## Co (Fm-3m)
GGA-PBE results
volume: 10.9 A^3/atom
experimental value: volume = 11.17 Å³/atom (diffraction)

## Cu3MgCd2P4 (P-42m)
GGA-PBEsol results
volume: 18.0 A^3/atom

## Li2Ga2SiGe (P-4m2)
optB86b-vdW results
volume: 17.4 A^3/atom

## zirconium titanate (ZrTiO4) (Pmc2_1)
GGA-PBEsol results
volume: 18.4 A^3/atom

## W2MoSi6 (C222)
GGA-PBE results
volume: 13.6 A^3/atom

## cubic Rb2GeF6 (Fm-3m)
GGA-PBE results
volume: 18.5 A^3/atom
experimental value: Rb2GeF6 (P63mc): volume = 16.35 Å³/atom (diffraction)

## Li3PSe2S2 (Fmm2)
DFT-LDA results
volume: 19.8 A^3/atom

## Y2ZnHg (Fm-3m)
PET-OMat-S (machine-learned potential) results
volume: 24.5 A^3/atom

## InAlN2 (P3m1)
PET-OMat-S (machine-learned potential) results
volume: 13.2 A^3/atom

## lutetium tantalate (LuTaO4) (P2/c)
GGA-PBE results
volume: 12.6 A^3/atom
experimental value: volume = 11.92 Å³/atom (diffraction)

## Si4Ge3C (Pm)
PET-OMAD-S (machine-learned potential) results
volume: 18.1 A^3/atom

## HfMoN2 (P-6m2)
PET-MAD-S 1.6 (machine-learned potential) results
volume: 10.9 A^3/atom

## Ni5Cu (Cm)
MACE-MPA-0 (machine-learned potential) results
volume: 11.1 A^3/atom

## Au2Ag3Pd3In2 (Pm)
GGA-PBE results
volume: 18.2 A^3/atom

## cubic K2PtBr6 (Fm-3m)
PET-MAD-S 1.6 (machine-learned potential) results
volume: 31.1 A^3/atom
experimental value: volume = 30.80 Å³/atom (diffraction)

## Mg2SiGeO6 (R3)
revPBE+D3(BJ) results
remark: doubtful: the cell isn't fully relaxed
volume: 9.4 A^3/atom

## bcc gold
SevenNet-l3i5 (machine-learned potential) results
volume: 18.3 A^3/atom
experimental value: Au (Fm-3m): volume = 16.96 Å³/atom (diffraction)

## Cu3Sn (P63/mmc)
MACE-MPA-0 (machine-learned potential) results
volume: 14.5 A^3/atom
experimental value: Cu3Sn (Cmcm): volume = 14.29 Å³/atom (293 K, diffraction)

## β-silicon nitride
GGA-PBE results
volume: 10.6 A^3/atom
experimental value: volume = 10.39 Å³/atom (200 K, diffraction)

## Co3Ge2 (P-6m2)
GGA-PBEsol results
volume: 12.5 A^3/atom

## NiSn (Pnma)
r²SCAN+rVV10 results
volume: 16.5 A^3/atom
experimental value: NiSn (P63/mmc): volume = 18.18 Å³/atom (diffraction)

## AuCdSb (F-43m)
DFT-LDA results
volume: 23.1 A^3/atom

## ScAgP2S6 (P-31c)
PET-OMAD-S+D3(BJ) (machine-learned potential) results
volume: 19.1 A^3/atom
experimental value: volume = 21.28 Å³/atom (diffraction)

## cubic perovskite cesium lead bromide
GGA-PBE results
volume: 43.4 A^3/atom
experimental value: volume = 40.45 Å³/atom (diffraction)